OSeTa (Pmn2₁) was studied in PBEsol, where its V/N equals 17 Å^3/atom. Within PBE, Cu₂PbSe₄Si (I4̄) is found to have a ΔHf of -0.3 eV atom⁻¹. ordered BaZr₀.₅Ti₀.₅O₃ (P4mm) (-3.6% biaxial strain in the (001) plane) was studied in PBE, where its ΔE vs. the undeformed cell equals 24.19 meV/atom and its average in-plane stress (σxx + σyy)/2 (tensile > 0) equals -5.793 GPa. Within HSE06@PBE, zinc pyroarsenate (C2/m) (+2.4% biaxial strain in the (010) plane) is found to have a calculated energy gap of 3.5 eV. Within SevenNet-0+D3(BJ) (machine-learned potential), ordered Hf₀.₂₅Zr₀.₂₅Ti₀.₅O₂ (C2/m) (+0.5% biaxial strain in the (100) plane) is found to have a V/N of 12 Å^3/atom. ordered Hf₃Ta₀.₅Nb₀.₅C₄ (C2/m) was studied in rev-vdW-DF2, where its calculated energy gap equals 0.0 eV. Measurements on unstrained Te (trigonal, P3121) find a highest zone-centre phonon of 140 cm⁻¹ (300 K, Raman scattering). trigonal tellurium (-1% biaxial strain in the (0001) plane) was studied in PBEsol+D3(BJ) (remark: without LO-TO splitting), where its highest phonon wavenumber at q = 0 (without LO–TO splitting) equals 127 cm⁻¹. ordered Sn₀.₂₅Si₁.₇₅GeC (P3m1) was studied in PBEsol, where its electronic density of states near the Fermi level (within about 0.4 eV) equals 0.280 states/eV per atom. Within MACE-MPA-0 (machine-learned potential), GeP₂Te₄ (I4̄m2) (at 4 GPa) is found to have a V/N of 25 Å^3/atom. Within PET-OMAD-S (machine-learned potential), Ag₂AuSn (Pmm2) is found to have an incompressibility of 96 GPa. When unstrained AlAs (F-43m) is measured, the volume is 22.67 Å³/atom (diffraction). WZ aluminium arsenide (-3% biaxial strain in the (0001) plane) was studied in r2SCAN, where its V/N equals 22 Å^3/atom. In experiments on unstrained BN (F-43m), the volume is 5.91 Å³/atom (diffraction). Within GFN1-xTB (tight binding), boron nitride (Fmm2) (-1% uniaxial strain along [010]) is found to have a V/N of 9 Å^3/atom.